DFT results

hexagonal cesium chromium trichloride (P63/mmc, No. 194)
functional: HSE
largest spin moment on one atom: 3.786 μB
experiment: CsCrCl3 (phase not stated): ordered moment = 3.2 μB (for Cr, neutron diffraction)

trigonal K2LiFeF6 (P-3m1, No. 164)
functional: HSEsol
largest spin moment on one atom: 4.306 μB

cubic thallium manganese fluoride (Pm-3m, No. 221)
functional: PBEsol+U
largest spin moment on one atom: 4.644 μB
experiment: ordered moment = 4.9 μB (for Mn, neutron powder diffraction)

MnBiScTe4, isolated sheet
functional: RPBE
largest spin moment on one atom: 4.150 μB

TiTe2 (Pa-3), on the lattice of HfTe2
functional: r²SCAN
largest spin moment on one atom: 1.440 μB

tetragonal BaMnPAs (I4/mmm, No. 139), at 1 GPa
functional: GGA-PBEsol
largest spin moment on one atom: 2.726 μB

V3CrO4F4 (Ama2)
functional: PBE+U
largest spin moment on one atom: 3.020 μB

monoclinic Co4TiGeO8 (Cm, No. 8)
functional: r²SCAN
largest spin moment on one atom: 2.670 μB

orthorhombic La4Ni3Sn8 (Pmm2, No. 25)
functional: GGA-PBE
largest spin moment on one atom: 0.000 μB

orthorhombic CuMnPO4 (Cmcm, No. 63)
functional: PBE+U
largest spin moment on one atom: 4.650 μB

rhombohedral MgNiO2 (R-3m, No. 166)
functional: LDA+U
largest spin moment on one atom: 1.756 μB

rhombohedral InFeO3 (R3c, No. 161), spins alternating (0001) planes
functional: LDA
remark: doubtful
largest spin moment on one atom: 3.364 μB
energy relative to the ferromagnetic start: 31.64 meV per Fe atom

wolframite nickel tungstate, spins alternating (001) planes
functional: r²SCAN
largest spin moment on one atom: 1.657 μB
energy relative to the ferromagnetic start: -5.32 meV per Ni atom
experiment: NiWO4 (P2/c): ordered moment = 2.25 μB (single crystal, for Ni, single-crystal neutron diffraction)

orthorhombic calcium manganite (Pnma, No. 62), spins ferromagnetic
functional: PBE0
largest spin moment on one atom: 2.909 μB
experiment: CaMnO3 (orthorhombic perovskite, Pnma): ordered moment = 2.75 μB (for Mn)

orthorhombic Mn2HgS3 (Imm2, No. 44), spins alternating (001) planes
functional: LDA
largest spin moment on one atom: 3.921 μB

monoclinic InVAs2I2 (Cm, No. 8)
functional: SCAN
largest spin moment on one atom: 1.183 μB